Gd2AlGe2 (C2/c): theory against experiment

Volume
- calculated, PBE+U: 22.04 Å³/atom
- calculated, r²SCAN: 21.66 Å³/atom
- measured: 21.62 Å³/atom (diffraction)